{"formula": "TaSbO5", "sg": "Cmcm", "xc": "PBEsol", "volume [Å³/atom]": 18.2}
{"formula": "C15 Zn2Zr", "sg": "Fd-3m", "case": "-2% [001] uniaxial strain", "observed": "unstrained Zn2Zr (Fd-3m): volume = 16.86 Å³/atom (diffraction)", "xc": "optB88-vdW", "volume [Å³/atom]": 16.3}